HLE16 predicts that Rb3AgH4 [Imm2] has a mean electronic relative permittivity of 2.866 and a long-wavelength refractive index (mean over directions) of 1.693. PET-OMAD-S (machine-learned potential) gives Cs2Rb2Mg4Sb3As [I4mm] (on the lattice of Cs2K2Mg4Sb3As) a shear modulus (Hill average) of 12.54 GPa, a Young's modulus (Hill average) of 31.89 GPa, an elastic constant C11 of 53.20 GPa, an elastic constant C12 of 8.11 GPa, an elastic constant C13 of 14.98 GPa and an elastic constant C33 of 30.58 GPa. vdW-DF2 gives Ta2Ir5RuGe4 [No. 139] a density of states within about 0.4 eV of the Fermi level of 0.461 states/eV per atom. SevenNet-0 (machine-learned potential) gives CsPH [P1] (remark: doubtful: it relaxed to a cell whose proportions differ from the given one's by over 8%) a shear modulus (Hill average) of 4.18 GPa, a Young's modulus (Hill average) of 10.90 GPa, a Poisson's ratio (Hill average) of 0.305, a longitudinal speed of sound in a polycrystal of 2.381 km/s, a transverse speed of sound in a polycrystal of 1.261 km/s and an elastic Debye temperature of 128.6 K. r²SCAN+D3(BJ)-ATM+SOC gives Pd2AsTe [No. 187] an energy of formation of -0.30 eV per atom. PET-OMat-S (machine-learned potential) gives VAu2 [No. 63] a volume of 16.8 Å³ per atom. Measurements on VAu2 (Cmcm) find a volume of 15.93 Å³/atom (diffraction). PBEsol predicts that Cd2Be3O5 [No. 119] has a calculated smallest direct gap of 1.227 eV. HSE06 gives K2NaLaF6 [P4/mcc] a volume of 18.4 Å³ per atom. r²SCAN+rVV10 predicts that MoTiSe3Te [Cm] has a mean distance from the Mo site to its 6 nearest neighbours of 2.589 Å. PET-MAD-S 1.6 (machine-learned potential) gives Mo4IrRhCu2 [P4/mmm] (-3% biaxial strain in the (001) plane) a volume of 13.6 Å³ per atom. r²SCAN gives Rb2MgMnF6 [Fm-3m] (spins ferromagnetic) a lattice constant a of 8.275 Å, a density of 4.269 g/cm³ and a mean distance to the nearest neighbour of 2.202 Å. B1WC predicts that TeAsBr [C2/m] (on the lattice of TeAsI) has a calculated smallest direct gap of 1.554 eV. PBEsol gives YScTe [No. 129] (remark: without LO-TO splitting) a top optical phonon of 272 cm⁻¹. mBEEF gives Sr2ReRhO6 [No. 148] a calculated band gap of 0.00 eV. DD-r²SCANH gives Cs2AlH5 [P4/mmm] a calculated smallest direct gap of 5.033 eV. MACE-MPA-0 (machine-learned potential) predicts that NiCu6Al [No. 123] has a volume of 12.1 Å³ per atom. LDA gives HfZrCoSi2 [No. 119] a lowest optical phonon at the zone centre (negative if imaginary) of 78.89 cm⁻¹. AM05 predicts that SrAg3Al2 [No. 191] (+3% uniaxial strain along [0001]) (remark: doubtful) has an energy relative to the unstrained cell of 5.904 meV/atom. GFN1-xTB (tight binding) gives NbCu8 [No. 139] a volume of 14.2 Å³ per atom. PBEsol gives Co3Ga2Ge [No. 65] (spins ferromagnetic) a lattice constant a of 4.032 Å, a lattice constant b of 12.12 Å, a lattice constant c of 2.848 Å, a density of 9.281 g/cm³ and a mean distance to the nearest neighbour of 2.439 Å. HISS predicts that Zr2CoRuSi2 [No. 12] has a calculated band gap of 0.00 eV. evGW0@r²SCAN predicts that SiGe5O12 [No. 8] (at 3 GPa) has a calculated smallest direct gap of 7.169 eV. optB88-vdW predicts that CaPbSeS [P4mm] has a mean electron mass of 0.15 electron masses. HSE06 predicts that Ba5Pt2Sn [I4/mcm] has an energy of formation of -0.71 eV per atom. r²SCAN+D3(BJ) predicts that C20H20F6O4PS12 [No. 2] (+1.5% uniaxial strain along [010]) has a lattice constant a of 5.692 Å, a lattice constant b of 9.024 Å, a lattice constant c of 15.81 Å, a density of 1.913 g/cm³, a mean distance to the nearest neighbour of 1.326 Å and a shortest distance from H to its first shell of neighbours of 1.085 Å. Experiment gives C20H20F6O4PS12 (P-1) a = 5.781, b = 9.22, c = 15.784 Å (single crystal, 293 K, single-crystal X-ray diffraction, on the paper's own axes). AM05 predicts that monoclinic Cu2GeS3 [Cc] (remark: doubtful: it includes the strain energy of another functional's geometry) has an energy relative to the Imm2 order of -0.239 meV/atom. MS0 predicts that Pt3Ni3GeSi2 [No. 119] has a calculated band gap of 0.00 eV. vdW-DF2 gives KRbMnF5 [Pmmm] (remark: doubtful: it includes the strain energy of another functional's geometry) an energy of formation of -3.08 eV per atom. r²SCANh predicts that ZnLi2SiTe4 [I-42m] has a calculated band gap of 1.81 eV. EAM (force field) gives Ta4Co3Ni [Amm2] a volume of 13.8 Å³ per atom. HISS predicts that silver hydrogen fluoride [No. 194] (+0.8% biaxial strain in the (0001) plane) (remark: doubtful) has a hole mass (harmonic mean over directions) of 4.915 m_e. PET-OMat-S (machine-learned potential) predicts that Au2InBi2 [P63/mmc] (at 2 GPa) has a volume of 26.2 Å³ per atom.